GGA-PBEsol run on Ta2AlC MAX phase [P63/mmc], -3% biaxial strain in the (11-20) plane finished: density of electronic states g(E) within roughly 0.2 eV on either side of the Fermi level = 0.301 states/eV per atom, ΔE vs. the undeformed cell = 31.75 meV per atom, average of the two in-plane principal stresses (tension taken as positive) = -12.41 GPa
PET-OMAD-S (machine-learned potential) run on RuAl7 intermetallic [P4/mmm, No. 123] finished: bulk modulus B0 = 103 GPa
GGA-PBEsol run on KTlAg4Nb2S8 [Pm, No. 6] (remark: doubtful) finished: electron band mass = 1.46 mₑ
r2SCAN+rVV10 run on GeVTe3 [R-3, No. 148], fixed GeCrTe3 cell finished: average nearest-neighbor distance ⟨dNN⟩ = 2.582 Å, avg. NN distance at the V site (6 neighbors) = 2.799 Å
r²SCAN run on Sc2MnAuC [P4/mmm], at 6 GPa (remark: not the ground state) finished: cell parameter a = 4.465 Å, unit cell dimension c = 3.867 Å, D_calc = 7.620 g/cm3, average nearest-neighbor distance ⟨dNN⟩ = 2.257 Å, shortest C nearest-neighbour distance = 1.934 Å, distance from C to its farthest first-shell neighbor = 1.934 Å
GGA-PBEsol run on tantalum titanium vanadium nitride (Ta4TiVN6) [P-6, No. 174] (remark: without LO-TO splitting) finished: top zone-centre optical mode = 751 cm-1
GGA-PBEsol run on Sn2GeSe3 [P3m1, No. 156], under biaxial strain of +1.6% in the (11-20) plane finished: cell parameter a = 4.148 Å, unit cell dimension c = 10.31 Å, D_calc = 5.992 g/cm3, average nearest-neighbor distance ⟨dNN⟩ = 2.822 Å, shortest Ge nearest-neighbour distance = 2.725 Å, distance from Ge to its farthest first-shell neighbor = 3.028 Å
HSEsol run on LaZnGa intermetallic [P63/mmc, No. 194] finished: density of electronic states g(E) within roughly 0.2 eV on either side of the Fermi level = 0.350 states/eV per atom
HSE run on HfSeTe [P3m1, No. 156], pressure: 3 GPa finished: calculated energy gap = 0.00 eV
vdW-DF3-opt1 run on Li2ScGaSe4 [I-4] finished: electron band mass = 0.71 mₑ
vdW-DF3-opt1 run on BaWF6 [Fm-3m] (remark: doubtful: the average over energy may be far from the value at the Fermi level itself, and can even change the other way) finished: density of electronic states g(E) within roughly 0.2 eV on either side of the Fermi level = 1.934 states/eV per atom
PET-OMAD-S (machine-learned potential) run on SrMgCu2Cd2 intermetallic [P-3m1, No. 164] finished: bulk modulus B0 = 44 GPa
GGA-PBEsol run on vanadium(IV) selenide [Pbca, No. 61], fixed HfSe2 cell (remark: without LO-TO splitting) finished: top zone-centre optical mode = 271 cm-1
r²SCAN run on IrGa2 intermetallic [Fm-3m, No. 225] finished: atomic volume = 16.9 Å³ per atom [observed: IrGa2 (Cmcm): volume = 15.32 Å³/atom (diffraction)]
GGA-PBEsol run on MgCu2SnTe3Se [Cm, No. 8] finished: min. optical phonon freq. at Γ (imag. as negative) = 44.31 cm-1
SevenNet-0 (machine-learned potential) run on thallium gallium aluminum arsenide (TlGa3Al2As6) [P3m1, No. 156] finished: bulk modulus B0 = 56 GPa